{"compound": "tetragonal BaLu₂O₅Pd", "space_group": "P4/mbm", "method": "r2SCAN", "calculated band gap [eV]": 2.32}
{"compound": "monoclinic BrCl₃Te₂Th₂", "space_group": "Cm", "method": "HSE06", "calculated band gap [eV]": 1.56}
{"compound": "orthorhombic Mg₂N₂Zn", "space_group": "Pnnm", "method": "HSE06", "calculated band gap [eV]": 2.36}
{"compound": "alpha-Cl₉Cs₃Sb₂", "space_group": "P-3m1", "method": "HSE06", "calculated band gap [eV]": 2.98, "expt.": "optical gap = 2.86 eV (295 K, UV-vis absorption)"}
{"compound": "CsAlTeS", "space_group": "Immm", "method": "HSE06", "calculated band gap [eV]": 2.99}
{"compound": "tetragonal Ba₃BrO₅Tl₂", "space_group": "P4/mmm", "method": "r2SCAN+rVV10", "calculated band gap [eV]": 0.00}
{"compound": "orthorhombic CsS₃Ta", "space_group": "Cmc2₁", "method": "HSE06", "calculated band gap [eV]": 1.13}
{"compound": "triclinic CoCu₂O₄", "space_group": "P-1", "method": "r2SCANh", "calculated band gap [eV]": 0.59}
{"compound": "tetragonal CuLaOTe", "space_group": "P4/nmm", "method": "PBE", "calculated band gap [eV]": 1.20, "expt.": "band gap = 2.3 eV (ZrCuSiAs type)"}
{"compound": "trigonal IrTe₂", "space_group": "P-3m1", "method": "r2SCAN+D4", "calculated band gap [eV]": 0.00, "expt.": "IrTe2 (C2/m): band gap = 0 eV (a metal, no gap)"}
{"compound": "hexagonal Ba₂CaGa₆", "space_group": "P6/mmm", "method": "r2SCAN", "calculated band gap [eV]": 0.00}
{"compound": "trigonal BrScSe", "space_group": "P3m1", "method": "HSE06", "calculated band gap [eV]": 3.10}
{"compound": "o-FeLuO₃", "method": "r2SCANh", "calculated band gap [eV]": 3.11, "expt.": "band gap = 2.06 eV (orthorhombic perovskite, powder, UV-vis absorbance)"}
{"compound": "Au3InSe4", "space_group": "Ibam", "method": "HSE06", "calculated band gap [eV]": 1.42}
{"compound": "tetragonal BaHf₂O₆Sr", "space_group": "I-42m", "method": "G0W0 with spin-orbit coupling", "calculated band gap [eV]": 5.99}
{"compound": "tetragonal Cs₅InTe₄", "space_group": "I-4", "method": "r2SCAN+rVV10", "calculated band gap [eV]": 1.77}